Simulation summary

1. half-Heusler HfPtGe (F-43m), +2.4% uniaxial strain along [001]: PET-OMAD-S (machine-learned potential) E_strain 3.895 meV per atom, σ (uniaxial, tension positive) 2.743 GPa
2. ZnCuBa4 (P4/mmm): GGA-PBEsol formation energy from the elements -0.03 eV/atom
3. Al9RhMoW (P312): HSE electronic DOS in a window of about ±0.4 eV centered on the Fermi energy 0.245 states/eV per atom
4. SiC (P42/mnm): PET-OMAD-S+D3(BJ) (machine-learned potential) lowest zone-center optical phonon frequency (negative if imaginary) 134.7 cm⁻¹
5. TiSi2S6 (P-31m): MACE-MPA-0 (machine-learned potential) Voigt–Reuss–Hill shear modulus 38.79 GPa, polycrystalline Young's modulus (Hill) 101.2 GPa, C11 140.2 GPa, C12 66.50 GPa, C13 58.56 GPa, C33 131.1 GPa
6. WC-type molybdenum phosphide, +2.4% uniaxial deformation along [1-100], cell otherwise fixed: rVV10 theoretical E_gap 0.00 eV; vs measured: unstrained MoP (P-6m2): band gap = 0 eV (a metal, no gap)
7. Pd3Zn (Pmmm), on the lattice of Rh3Zn: vdW-DF-cx average Fermi velocity 3.613 10⁵ m/s
8. In2Sb2Te3Se3 (Pm): BEEF-vdW (remark: doubtful) hole effective mass (harmonic mean over directions) 0.418 mₑ
9. CsCl-type AlIr, -2.25% [001] uniaxial strain: HSE theoretical E_gap 0.00 eV
10. ZnMgS2 (P-4m2), +2% biaxial strain in (001), no Poisson relaxation: GGA-PBEsol static dielectric constant 8.3
11. calcium fluoride (Pnma): AK13 theoretical lowest direct bandgap 9.139 eV; vs measured: CaF2 (Fm-3m): smallest direct gap = 12.1 eV (far-UV reflectance)
12. Al2In2PAs3 (P3m1), biaxial ε∥ = -1.2%, (10-10) plane: r²SCAN E_strain 3.156 meV per atom, average in-plane stress (tensile positive) -1.710 GPa
13. stannite GaZn2CuSe4: r²SCAN cell volume per atom 22.3 Å³ per atom
14. MoZnSrBaO6 (F-43m): PET-MAD-S 1.6 (machine-learned potential) lowest zone-center optical phonon frequency (negative if imaginary) -69.73 cm⁻¹
15. Al3Ga2As3Sb2 (Imm2), biaxial ε∥ = +3%, (001) plane: MACE-MPA-0+D3(BJ) (machine-learned potential) (remark: without LO-TO splitting) highest phonon wavenumber at q = 0 (without LO–TO splitting) 333 cm⁻¹
16. NaAlGeO4 (I-4): r²SCAN+rVV10 theoretical lowest direct bandgap 5.001 eV